First-principles data

Task: estimate the r2SCAN meta-GGA result for a substitutional vanadium impurity at the copper site in copper(I) tetracyanoborate [No. 215] (substituted fraction x = 1/4) (remark: doubtful: two programs disagree under PBEsol).
Answer: largest atomic spin magnetic moment 2.156 Bohr magnetons

Q: What does r2SCAN meta-GGA give for wolframite-type nickel molybdate [No. 13]?
A: The largest atomic spin magnetic moment is 1.638 Bohr magnetons.
As measured, NiMoO4 (C2/m) has an ordered moment of 1.45 μB (for Ni, 1.5 K, neutron powder diffraction).

Task: estimate the DFT (PBEsol) result for CaInVF6 [No. 149].
Answer: largest atomic spin magnetic moment 1.606 Bohr magnetons

Task: estimate the HSE06 hybrid DFT result for a neutral Ni vacancy in MgPt2Ni [P4/mmm] (32-atom cell).
Answer: largest atomic spin magnetic moment 1.403 Bohr magnetons

Task: estimate the DFT-LDA result for Ni2GeO4 [Fd-3m].
Answer: largest atomic spin magnetic moment 1.546 Bohr magnetons
As measured, Ni2GeO4 (Fd-3m) has an ordered moment of 2.2 μB (cubic, for Ni, 4.2 K).

Q: What does DFT (PBEsol) give for W2MoVTe8 [No. 156] (remark: doubtful: the moment doesn't fit the electron count, so bands are partly filled on this k-mesh)?
A: The largest atomic spin magnetic moment is 1.201 Bohr magnetons.

Task: estimate the r²SCAN+D3(BJ)-ATM result for the (001) surface of Cs4RuO4 [I4/m] (8.8 Å film) (remark: not the ground state).
Answer: largest atomic spin magnetic moment 1.183 Bohr magnetons

Q: What does HSE06 hybrid DFT give for the (010) surface of monoclinic wolframite-type CuWO4 [P2/c] (5.5 Å film) (remark: not the ground state)?
A: The largest atomic spin magnetic moment is 0.786 Bohr magnetons.

Task: estimate the r2SCAN meta-GGA result for Pd4Al7Co [No. 71] (short dopant–dopant distance).
Answer: largest atomic spin magnetic moment 2.041 Bohr magnetons

Task: estimate the DFT-LDA result for a substitutional lead impurity at the magnesium site in dimagnesium carbide [No. 225] (substituted fraction x = 1/32).
Answer: largest atomic spin magnetic moment 0.000 Bohr magnetons

Task: estimate the HISS result for the (100) surface of CsGdTe4 [P4/nbm] (6.8 Å film).
Answer: largest atomic spin magnetic moment 7.088 Bohr magnetons

Task: estimate the HSE12s result for iron indium selenide [No. 121].
Answer: largest atomic spin magnetic moment 3.652 Bohr magnetons

Task: estimate the DFT (PBEsol) result for neutral antisite germanium on the iodine sublattice (next to 1 Ge and 2 Sr) in a sheet of SrGe2I6 (27-atom simulation cell) (remark: doubtful).
Answer: largest atomic spin magnetic moment 0.443 Bohr magnetons

Q: What does BEEF-vdW give for Ca5VO6 [No. 12] (remark: not the ground state)?
A: The largest atomic spin magnetic moment is 2.540 Bohr magnetons.

Task: estimate the HSE06 hybrid DFT result for La2FeZnO6 [R-3].
Answer: largest atomic spin magnetic moment 3.707 Bohr magnetons

Q: What does r²SCAN+rVV10 give for La2FeSnO6(11-20) [No. 148] (8.7-Å-thick slab) (remark: not the ground state)?
A: The largest atomic spin magnetic moment is 3.878 Bohr magnetons.